Simulation summary

Formula	Space group	Case	Functional	V/N [A^3/atom]	expt.
Ti4AuZn3	P4/mmm, No. 123	-	PBEsol	15.2	-
Cu4TeSe5	I4/m, No. 87	-	MACE-MPA-0 (machine-learned potential)	19.0	-
CS2	P4_2/mnm, No. 136	-	r²SCAN+D4	27.0	-
FeZn13	C2/m	+2.4% biaxial strain in the (001) plane	PET-OMat-S (machine-learned potential)	15.1	unstrained FeZn13 (C2/m): volume 14.66 Å³/atom (293 K, diffraction)
W2Mn3Co	R-3m, No. 166	-	SevenNet-0 (machine-learned potential)	12.5	-
murdochite-type Mg6MnO8	-	uniaxial strain ∥ [001]: +1%	PBEsol	9.8	-
La4GeP2Se	P2/m, No. 10	-	r²SCAN	28.8	-
MgHg7O8	Cm, No. 8	-	SevenNet-l3i5 (machine-learned potential)	17.3	-